Compound; Symmetry; Theory; Remark; Result; expt.
AgZn2AlSe3S; Cm; PET-MAD-S 1.6 (machine-learned potential); -; V/N 22.8 A^3/atom; -
LaNi4Cu; #216; SevenNet-0 (machine-learned potential); without LO-TO splitting; top zone-centre optical mode 288 1/cm; -
NbSi5Mo2Ru4; #139; PBEsol; -; bulk modulus K 259 GPa; -
Ag3Zn2Al; #65; SG4; -; enthalpy of formation -0.08 eV per atom; -
SrSiN2; #122; AM05; -; calculated band gap 3.30 eV; SrSiN2 (P21/c): optical gap 4.2 eV (roughly, at an unstated temperature)
SnCl3; #148; rVV10; -; V/N 33.4 A^3/atom; -
HfPd5; #65; PET-OMat-S (machine-learned potential); without LO-TO splitting; top zone-centre optical mode 193 1/cm; -
K3NaMo2O8; P-3m1; HSE06; -; calculated band gap 6.06 eV; -